Calculations on K2TaSbO6 (#123) with DFT-LDA (remark: doubtful: the gap is so narrow that the bands may be inverted) yield a hole mass (harmonic mean over directions) of 1.264 m_e.
With DFT (PBEsol), we obtain for MgZnO2 (R3m) (-0.8% biaxial strain in the (0001) plane) a lowest optical phonon at the zone centre (negative if imaginary) of 112.5 cm⁻¹ and a mean electronic relative permittivity of 3.845.
With DFT (PBEsol), we obtain for KNbO3 (potassium metaniobate) (#221) (biaxially strained by -1% in the (001) plane) a volume of 12.5 Å³ per atom. Experimentally, unstrained KNbO3 (P4mm) has a volume of 12.98 Å³/atom (diffraction).
Calculations on ordered Zr0.5Ti0.5Si (#59) with r2SCAN+rVV10 yield a density of states within about 0.2 eV of the Fermi level of 0.385 states/eV per atom.